r2SCAN+D3(BJ)-ATM predicts that RbAgInCl6 (C2, #5) has an electronic density of states near the Fermi level (within about 0.2 eV) of 0.602 states/eV per atom.
When undoped Mg2PN3 (Cmc21) is measured, the band gap is 5.3 eV (powder, N K-edge X-ray emission and absorption spectroscopy). r²SCAN predicts that Sb substituting for Mg in Mg2PN3 (Cmc21) (12.5% Sb) has a theoretical maximum gap around the Fermi energy of 0.917 eV and a theoretical energy gap between occupied and unoccupied states of 0.917 eV.
GGA-PBEsol predicts that the (100) surface of SrNi2Si (Pmmn) (6.0 Å film) has a surface energy of 1.44 J/m^2.
HSE predicts that a (10-11) film of IrRh2In4 (about 8 Å thick (on the ordered crystal's own axes), with Ga for the outermost In) has a theoretical energy band gap of 0.00 eV.
GGA-PBEsol predicts that the Pd8Si2S (1 1 0) surface (C2/m, #12) (thickness t = 7.6 Å) (remark: doubtful: the cells may differ in a second way, such as a distortion that only some of them made, so their differences needn't come from the stated change) has a surface energy of 1.39 J/m^2.
PET-OMat-S+D3(BJ) (machine-learned potential) predicts that neutral V_Mg (site 1 of 2) in Mg2GeO4 (R-3, #148) (pure-element reservoirs, 42-atom supercell) has a defect formation enthalpy ΔHf of 9.33 eV.
DFT-LDA gives Mg_Si (site 5 of 6) in Si3C (P-1, #2) (1 out of 24) an electronic density of states near the Fermi level (within about 0.4 eV) of 0.165 states/eV per atom.
TASK predicts that the IrRh4Al5 (1 1 0) surface (P4/mmm, #123) (thickness t = 8.4 Å) has an electronic density of states near the Fermi level (within about 0.2 eV) of 0.359 states/eV per atom.
GGA-PBEsol gives TaTiNb16 (C2/m, #12) a cell volume per atom of 17.4 A^3/atom.
HSE gives the NiVO4 (0 0 1) surface (C2/m, #12) (thickness t = 12.0 Å) (remark: doubtful: this k-mesh is coarse for a metal) an electron work function of 6.71 eV.
MACE-MPA-0 (machine-learned potential) predicts that Sr substituting for Ca (11-fold site) in Ca2AuGe2 (C2/m) (1 in 12) has a substitution energy E_sub of 0.15 eV.
PET-OMAD-S (machine-learned potential) predicts that In2AlGa3P4As2 (C2, #5) has a polycrystalline longitudinal sound velocity of 5.061 km s⁻¹, a shear sound speed (polycrystalline) of 2.760 km s⁻¹ and a θD from elastic constants of 323.8 K.
r²SCAN gives neutral V_Ca in Ca2MnPd9 (P4/mmm, #123) (24-atom supercell) an average outward displacement of the defect's nearest neighbors of -0.089 angstrom and a maximum host-atom displacement of 0.151 angstrom.
r²SCAN gives neutral Rh_V in VRh7 (Fm-3m, #225) (supercell size: 32 atoms, chemical potential limit: Rh-rich) a defect formation enthalpy ΔHf of -0.09 eV.
optB86b-vdW predicts that CrTaC2 (R-3m, #166) has an electronic density of states near the Fermi level (within about 0.4 eV) of 0.574 states/eV per atom, a near-EF spin polarization of 35.11 % and a maximum site-projected spin moment of 1.719 μB.
Tersoff (force field) predicts that SiGe2 (C2221) has a K0 of 34 GPa.
rMS-RPBEl predicts that HgZnS2 (I-42d, #122) has a hole effective mass (harmonic mean over directions) of 0.325 m_0.
GGA-PBEsol predicts that Cl_P in Y8GeP3Se4 (R-3m, #166) (1 out of 6) has a substitution energy E_sub of 0.63 eV.
r²SCAN gives Zr_Ta (3-fold site) in Ta2NbMoC3 (R3m, #160) (1 out of 8) a cell parameter a of 3.111 angstrom, a cell length c of 30.57 angstrom, an average bond length at the dopant site (3 nearest neighbors) of 2.237 angstrom and a per-atom volume change ΔV/V0 of 1.099 %.
r2SCAN+rVV10 gives Zn substituting for Al (site 6 of 6) in Al6N2P3As (Cm) (1 in 18) a substitution energy E_sub of 1.48 eV.
rev-vdW-DF2 gives a two-dimensional structure of TaPtSe3Te (Cm, #8) (3-layer slab) an electronic density of states near the Fermi level (within about 0.2 eV) of 0.560 states/eV per atom.
HSE03 gives the FeRh2Sn (1 0 0) surface (I4/mmm, #139) (thickness t = 6.1 Å) an electronic density of states near the Fermi level (within about 0.2 eV) of 0.419 states/eV per atom, a near-EF spin polarization of -10.72 % and a maximum site-projected spin moment of 3.660 μB.
r²SCAN predicts that the (10-10) surface of Hf2Zr7 (P-62m) (7.5 Å film) has an avg. NN distance rNN of 3.009 angstrom, a film thickness measured between the outermost atomic centers of 5.044 angstrom and a minimum atomic pair distance r_min of 2.977 angstrom.
r2SCAN+rVV10 predicts that TaSnPtS6 (Cm, #8) has an average layer-to-layer distance of 5.697 angstrom.
r²SCAN gives the SrMgCu2Ga2 (11-20) surface (P-3m1, #164) (thickness t = 8.5 Å) a surface energy of 1.00 J/m^2.
r²SCAN predicts that Cd_Pt in L12 CrPt3 (Pm-3m, #221) (1 out of 24) has a cell parameter a of 3.906 angstrom, an average bond length at the dopant site (12 nearest neighbors) of 2.786 angstrom and a per-atom volume change ΔV/V0 of 0.896 %.
GGA-PBEsol gives Pt8Ni (I4/mmm) an electronic density of states near the Fermi level (within about 0.2 eV) of 1.599 states/eV per atom, a near-EF spin polarization of -27.89 % and a maximum site-projected spin moment of 0.811 μB.
GGA-PBEsol predicts that InGaAl4Sb2As4 (Cm, #8) has a theoretical energy band gap of 0.32 eV.
optPBE-vdW gives Cu4Zn2SnGeSeS3Te4 (Cm, #8) (remark: doubtful: it includes the strain energy of another functional's geometry) a mixing energy relative to Cu4Zn2Sn2SeS3Te4 and Cu4Zn2Ge2SeS3Te4 in the Cm structure of 4.823 meV per atom.
PBEsol+DMFT gives Ir_Ga in L12 Fe3Ga (1 out of 8) a maximum long-time d-shell magnetic moment in the paramagnetic phase of 1.827 μB and a largest instantaneous d-shell moment m_inst of 2.352 μB.
BEEF-vdW gives Cd_Mg (site 1 of 4) in Mg9In2Sn (P4/mmm, #123) (1 out of 36) an electronic density of states near the Fermi level (within about 0.4 eV) of 0.408 states/eV per atom.
r²SCAN predicts that the CrIr3 (0001) surface (P6_3/mmc, #194) (thickness t = 6.4 Å) (remark: doubtful) has an electronic density of states near the Fermi level (within about 0.2 eV) of 1.226 states/eV per atom, a near-EF spin polarization of 35.12 % and a maximum site-projected spin moment of 3.085 μB.